Computed values

Experiment gives TlI (Cmcm) an ionisation energy of 5.6 eV (photoelectric emission). When a sheet of TlI (Cmcm) (3 layers) is calculated with LDA, the ionization energy is 5.25 eV.
When antifluorite Be₂B (111) (Fm-3m, no. 225) (10.6 Å film) is calculated with r2SCAN (remark: doubtful: it includes the strain energy of another functional's geometry), the surface energy is 1.85 J/m2.
We ran optB88-vdW on hexagonal LiZrTa (P6₃/mmc, no. 194) and found that its density of states within about 0.2 eV of the Fermi level is 1.466 states/eV per atom.
As measured, bulk PbBi2Se4 (R-3m) has a band gap of 0.32 eV. We ran rVV10 on a freestanding sheet of rhombohedral PbBi₂Se₄ (R-3m, no. 166) (2 layers) and found that its theoretical band gap is 0.44 eV.
When the neutral lead self-interstitial (Pbᵢ) in rock-salt PbTe (32-atom cell) is calculated with r2SCAN, the largest shift of a host atom is 0.355 Å.
We ran r2SCAN on the (110) surface of zinc-blende SiGe (F-43m) (9.8 Å film, hydrogen-capped) and found that its theoretical smallest direct gap is 1.314 eV.
We ran PBEsol on the (11-20) surface of GeSi2 (P3m1) (5.9 Å film, hydrogen-capped) and found that its electron affinity is 3.24 eV.
We ran optB88-vdW on tungsten at the tantalum position (W(Ta)) in rhombohedral HfTaC₂ (R-3m, no. 166) (25% W) and found that its density of states within about 0.4 eV of the Fermi level is 0.292 states/eV per atom.
When orthorhombic BaTa₂O₆ (100) (Pbam, no. 55) (9.1 Å film) is calculated with PBEsol, the mean distance to the nearest neighbour is 1.998 Å, the distance between the film's outermost nuclei is 8.355 Å and the shortest distance between two atoms is 1.826 Å.
When MgSc7 (P-6m2) is calculated with LDA, the volume is 22.4 Å³/atom.
When the (11-20) surface of Li2NbBiO6 (R-3) (10.4 Å film) is calculated with HSE06@PBE, the ionization energy is 8.40 eV.
When monoclinic Mg₂InAl₃O₈ (Cm, no. 8) is calculated with PBE, the theoretical widest gap near the Fermi level is 2.899 eV and the theoretical gap between filled and empty levels is 2.899 eV.
We ran PBE0@PBE on a freestanding sheet of monoclinic ordered GeAs₀.₅P₀.₅ (Cm, no. 8) (2 layers) and found that its theoretical smallest direct gap is 2.134 eV.
We ran PBE on the (001) surface of GeSiO4 (P21) (14.3 Å film) and found that its mean distance to the nearest neighbour is 1.667 Å, its distance between the film's outermost nuclei is 13.94 Å and its shortest distance between two atoms is 1.634 Å.
When C15 MgZn₂ is calculated with PBE, the density of states within about 0.4 eV of the Fermi level is 0.295 states/eV per atom.
We ran PET-OMat-S (machine-learned potential) on cubic FePtNi₆ (Fm-3m, no. 225) and found that its volume is 11.6 Å³/atom.
When trigonal GaAlNAs (11-20) (P3m1, no. 156) (7.0 Å film) is calculated with PET-OMat-S (machine-learned potential), the surface energy is -0.03 J/m2.
We ran rev-vdW-DF2 on monoclinic PtP₂SnSe₆ (C2, no. 5) and found that its lattice constant a is 6.646 Å, its lattice constant b is 11.56 Å, its lattice constant c is 7.040 Å, its density is 5.392 g/cm³, its mean distance to the nearest neighbour is 2.306 Å and its β of the conventional cell is 104.6 °.
When oxygen at the nitrogen position (O(N)) (next to 3 Al and 3 Sc) in trigonal YScAlN₃ (P3m1, no. 156) (1 in 12) is calculated with PBE, the theoretical widest gap near the Fermi level is 0.428 eV and the theoretical gap between filled and empty levels is 0.000 eV.
When Sb2Se3 (Pnma) is measured, the electron affinity is 4.15 eV. When a sheet of Sb2Se3 (Pnma) (1 layer) is calculated with LDA, the electron affinity is 4.57 eV.
Experiment gives Sn3N4 (Fd-3m) an ionisation energy of 5.9 eV (film). We ran PBEsol on beta-Sn₃N₄ (0001) (P6₃/m, no. 176) (6.9 Å film) and found that its ionization energy is 5.27 eV.
We ran LDA on phosphorus at the carbon position (P(C)) (site 2 of 2) in 4H-SiC (1 in 16) (remark: doubtful: it includes the strain energy of another functional's geometry) and found that its substitution energy is 2.72 eV.
We ran PBE on the neutral tantalum vacancy (V(Ta)) in hexagonal TaWS₂Se₂ (P-6m2, no. 187) (24-atom cell) and found that its density of states within about 0.4 eV of the Fermi level is 0.373 states/eV per atom.
We ran PBEsol on the neutral scandium self-interstitial (Scᵢ) in cubic Sc₂Sn₂O₇ (Fd-3m, no. 227) (44-atom cell) and found that its theoretical gap between filled and empty levels is 0.000 eV.